Simulation summary

orthorhombic Mg₂ZnHgSTe₃ (Pmm2) was studied in DFT-PBEsol, where its average electron effective mass equals 0.11 mₑ.

Re substituting for Mo (site 1 of 2) in Sn2Mo2S7Se (P3m1) (16.7% Re) was studied in PBE+D3(BJ), where its average DOS within approximately ±0.4 eV of the Fermi level equals 0.263 states/eV per atom.

cubic Hf₄CN₃ (Pm3̄m) was studied in DFT-PBE, where its bulk elastic modulus equals 263 GPa.

Within PBE0@PBE, the (101̄0) surface plane of lonsdaleite (carbon) (P6₃/mmc) (17.4 Å film with H-terminated surfaces) is found to have a CBM depth below vacuum of 0.50 eV.

orthorhombic ZnGeAsP (I2₁2₁2₁) was studied in SCAN (remark: doubtful: it includes the strain energy of another functional's geometry), where its alloy formation enthalpy from the I4̄2d parent compounds ZnGeAs₂ and ZnGeP₂ equals 7.152 meV/atom.

The neutral H interstitial in rhombohedral TlGaPAs (R3m) (28-atom supercell, elemental reference states) was studied in PBEsol+D3(BJ) (remark: doubtful: it includes the strain energy of another functional's geometry), where its ΔE_f equals 0.98 eV.

Within vdW-DF-C09, trigonal cobalt nickel arsenide CoNiAs₂ (P3̄m1) is found to have an average DOS within approximately ±0.2 eV of the Fermi level of 0.704 states/eV per atom and an average Fermi velocity of 4.312 10⁵ m/s.

Ga2AlAs3 (I-4m2) was studied in DFT (LDA), where its atomic volume equals 22.3 Å³ per atom.

Within PBE+D3(BJ), a 2D form of CdI2-type vanadium ditelluride (2 monolayers) is found to have an E_vac − E_F of 4.57 eV. When VTe2 (P-3m1) is measured, the work function is 4.7 eV (film, 1 layer, (001) face, 300 K, synchrotron photoemission).

The (010) surface plane of orthorhombic Fe₂Co intermetallic (Fmmm) (slab thickness = 10.1 Å) was studied in PW91, where its average DOS within approximately ±0.2 eV of the Fermi level equals 0.784 states/eV per atom, its spin polarization near the Fermi level equals -54.72 % and its largest local magnetic moment (spin contribution) equals 2.773 μ_B.

The (010) surface plane of monoclinic Ga₆PAs₅ (Cm) (slab thickness = 6.1 Å) was studied in DFT-PBE, where its surface energy per unit area equals 0.61 J/m^2.

orthorhombic Cs₂Y₂Hg₂SeS₅ (Amm2) was studied in vdW-DF-cx, where its average electron effective mass equals 0.30 mₑ.

hexagonal Ta₆AlSiC₄ (P6̄m2) was studied in DFT-PBE, where its unit-cell parameter a equals 3.122 Å and its unit-cell parameter c equals 18.73 Å.

Within DFT-r2SCAN, the (112̄0) surface plane of rhombohedral SbTiO₃ (R3m) (slab thickness = 8.5 Å) is found to have an average distance from each atom to its closest neighbor of 1.916 Å, a vertical distance between the film's topmost and bottommost nuclei of 9.986 Å and a shortest nearest-neighbor distance of 1.804 Å.

A 2D form of indium aluminum gallium selenide In₃Al₂GaSe₆ was studied in DFT-PBE (remark: doubtful), where its CBM depth below vacuum equals 3.65 eV.

Within BLYP, TiVO4 (Cmmm) (remark: doubtful: it includes the strain energy of another functional's geometry) is found to have a formation energy from the elements of -2.86 eV atom⁻¹.

The (001) surface of B19 WIr (Pmma) (14.6 Å film) was studied in DFT-r2SCAN, where its average DOS within approximately ±0.2 eV of the Fermi level equals 0.781 states/eV per atom.

Within DFT-PBE, the (11-20) surface of wurtzite GaSb (P63mc) (12.9 Å film) is found to have an IP of 4.47 eV. Experiment gives GaSb (F-43m) an ionisation energy of 4.71 eV (photothreshold).

Within DFT (LDA), cubic barium zirconium titanium oxide Ba₂ZrTiO₆ (Fm3̄m) is found to have a density of 6.421 g/cm3, an average distance from each atom to its closest neighbor of 2.154 Å, a unit-cell parameter a of 8.079 Å, a mean bond length at the Zr site for 6-fold coordination of 2.074 Å and a mean bond length at the Ti site for 6-fold coordination of 1.965 Å.

The (001) surface plane of rock-salt hafnium nitride (Fm3̄m) (slab thickness = 9.0 Å) was studied in DFT-PBEsol, where its E_vac − E_F equals 2.26 eV. When HfN (Fm-3m) is measured, the work function is 3.7 eV.

Within DFT-PBEsol, a neutral P vacancy in tetragonal lithium iron phosphide LiFeP (P4/nmm) (calculated in a cell of 24 atoms) is found to have an average DOS within approximately ±0.4 eV of the Fermi level of 0.540 states/eV per atom, a spin polarization near the Fermi level of -29.33 %, a total spin magnetic moment of the cell of 5.572 μ_B and a largest local magnetic moment (spin contribution) of 1.565 μ_B.

Within DFT-PBE, the (100) surface plane of tetragonal Al₃P₂As (I4̄m2) (slab thickness = 7.9 Å) is found to have a surface energy per unit area of 0.82 J/m^2.

A sheet of ZrSn2Se3S3 was studied in HSE03 (remark: doubtful: it includes the strain energy of another functional's geometry), where its mixing energy relative to isostructural ZrSn₂S₆ and ZrSn₂Se₆ sheets equals -5.488 meV/atom.

hexagonal magnesium hafnium oxide Mg₂Hf₃O₈ (P6₃mc) was studied in SevenNet-0 (machine-learned potential), where its Voigt–Reuss–Hill shear modulus equals 53.36 GPa, its E_VRH equals 139.1 GPa, its c11 equals 269.4 GPa, its c12 equals 104.8 GPa, its c13 equals 68.82 GPa and its c33 equals 127.1 GPa.

Within DFT-PBEsol, the (0001) surface plane of trigonal CaMg₂Bi₂ intermetallic (P3̄m1) (slab thickness = 7.6 Å) is found to have a CBM depth below vacuum of 3.25 eV.

A (0001) film of Ir2Ni (about 13 Å thick ({111} on the underlying cubic axes), with Pd for the outermost Ir) was studied in DFT-r2SCAN (remark: doubtful), where its E_vac − E_F equals 4.77 eV.

Within r2SCAN+D3(BJ), a 2D form of CdI2-type magnesium iodide (1L nanosheet) is found to have an average electron effective mass of 0.40 mₑ.

TiMoRh3Co3 (P4mm) was studied in DFT-r2SCAN, where its average DOS within approximately ±0.4 eV of the Fermi level equals 0.766 states/eV per atom.

orthorhombic barium calcium zinc nitride BaCaZnN₂ (Cmcm) was studied in DFT-PBE, where its atomic volume equals 19.8 Å³ per atom.

Within PBE+D3(BJ), a 2D form of monoclinic WMoS₂Se₂ (Pm) (1L nanosheet) (remark: doubtful) is found to have an IP of 5.13 eV.

The (100) surface plane of orthorhombic Fe₃Co₂Ni intermetallic (Cmmm) (slab thickness = 3.8 Å) was studied in DFT-PBEsol, where its E_vac − E_F equals 4.88 eV.

Within DFT-PBE, monoclinic TlGaAl₂ intermetallic (P2/m) is found to have a calculated band gap E_g of 0.00 eV.